Formula	Space group	System	Theory	Remark	Result	experiment
scheelite-type LuVO4	I41/a	-	MACE-MPA-0 (machine-learned potential)	-	V/N 12 A^3/atom	LuVO4 (I41/amd): volume = 12.80 Å³/atom (298 K, diffraction)
Fe1 Ni1	R-3m	-	PBEsol	-	density of electronic states g(E) within roughly 0.2 eV on either side of the Fermi level 0.907 states/eV per atom; average electron speed at the Fermi level 3.450 10⁵ m/s; spin polarization near the Fermi level -46.89 %; max. atomic spin moment m_s 2.398 μB	Fe0.5Ni0.5 (alloy, Fm-3m): ordered moment = 2.54 μB (single crystal, for Fe, 300 K, disordered, neutron scattering)
Nb2 S1 Se1 Te2	P3m1	on the lattice of Re2SSeTe2	rev-vdW-DF2	-	density of electronic states g(E) within roughly 0.2 eV on either side of the Fermi level 1.168 states/eV per atom	-
MnP-type chromium arsenide	-	-	RPBE	-	theoretical E_gap 0.0 eV	band gap = 0 eV (a metal, no gap)
Pd (palladium)	Fm-3m	-	PBEsol	doubtful	bulk modulus B_0 206 GPa	bulk modulus = 189 GPa (fcc, 293 K, adiabatic)
Fe4 Mn1 Ni11	Cm	-	PBE	-	E_form -0.1 eV atom⁻¹	-
anatase titania	I41/amd	started as C2/c	GW (G0W0 from PBE)	-	theoretical E_gap 3.6 eV	band gap = 3.2 eV (anatase)
Ga2 S1 Se1	P-6m2	-	HSE06@PBE	-	theoretical E_gap 1.8 eV	-
N2 O1 Zr2	P21/m	-	PBE	-	theoretical E_gap 1.0 eV	-
Ba3 Nb2 O9 Sr1	P-3m1	+3% biaxial strain in the (0001) plane, other dimensions held	SCAN	-	theoretical minimum direct energy gap 3.169 eV	-
ScGe2SbTe5	P3m1	+1% biaxial strain in the (10-10) plane, other dimensions held	rev-vdW-DF2	-	⟨d_NN⟩ 2.935 Å; shortest Sb–neighbor distance in the first coordination shell 2.976 Å; distance from Sb to its farthest first-shell neighbor 3.275 Å	-
AgCu3In2	Amm2	+1.2% biaxial strain in the (001) plane	PBEsol	-	distance from Ag to its farthest first-shell neighbor 3.287 Å; perpendicular strain ε_⊥ along the (001) normal -1.227 %	-
As1 Br1 Re1	P-6m2	-	rVV10	-	V/N 20 A^3/atom	-
Mg2 S1 Te3 Zn2	Cm	-	PBE0@PBE	-	theoretical minimum direct energy gap 2.662 eV	-
ZrN (zirconium mononitride)	P63/mmc	started as P63/mmc	PBEsol	-	E_form -1.9 eV atom⁻¹	ZrN (cubic, Fm-3m): formation enthalpy = -368.2 kJ/mol (298 K)
Zn2CrGaO5	P63/mmc	-	r2SCAN	-	magnetic moment 0.3 μ_B/atom	-